DFT results

When Ba2RhTaO6 (Fm-3m, no. 225) is calculated with PBEsol, the average volume per atom is 13 Å^3/atom.

We ran PET-OMAD-S (machine-learned potential) on W2MoPt (P4/mmm, no. 123) and found that its average volume per atom is 15 Å^3/atom.

When Ti2CuAl3 (R-3m, no. 166) (+2.25% equibiaxial strain in (11-20)) is calculated with EAM (force field) (remark: doubtful: it relaxed to a cell whose proportions differ from the given one's by over 8%), the average volume per atom is 17 Å^3/atom.

We ran MACE-MPA-0 (machine-learned potential) on Cu2ZnIn2Se5 (Cm) and found that its average volume per atom is 25 Å^3/atom.

We ran PBEsol on AlB2-type TiB2 (-1.2% equibiaxial strain in (10-10)) and found that its average volume per atom is 8 Å^3/atom. Measurements on unstrained TiB2 (P6/mmm) find a volume of 8.55 Å³/atom (diffraction).

When TiRu7 (P-6m2, no. 187) is calculated with r2SCAN+D3(BJ), the average volume per atom is 14 Å^3/atom.

We ran MS1 on Ta2NbAu (P4/mmm) and found that its average volume per atom is 17 Å^3/atom.

When Cd3Hg2Se5 (I-4m2) (+1% uniaxial strain along [100]) is calculated with HSE06, the average volume per atom is 29 Å^3/atom.

We ran optB88-vdW on NaAgPtBr6 (P312) and found that its average volume per atom is 29 Å^3/atom.

We ran r2SCAN on PdTe (P4_2/mmc, no. 131) and found that its average volume per atom is 27 Å^3/atom. When PdTe (P63/mmc) is measured, the volume is 21.17 Å³/atom (diffraction).

We ran HSE06 on PdPtH6 (R-3) (+0.8% biaxial strain in the (10-10) plane) and found that its average volume per atom is 9 Å^3/atom.

We ran r2SCAN on Hf3SnSe8 (P2, no. 3) and found that its average volume per atom is 25 Å^3/atom.

We ran PBEsol on La2ZnHfO6 (R-3) and found that its average volume per atom is 13 Å^3/atom.

When LiSr2LaSe4 (P2/m, no. 10) is calculated with HSE06, the average volume per atom is 29 Å^3/atom.

When YPtAl (P-62m) is calculated with HSEsol, the average volume per atom is 19 Å^3/atom.

We ran PBEsol on GeSi5 (Imm2, no. 44) (at a pressure of 2 GPa) and found that its average volume per atom is 20 Å^3/atom.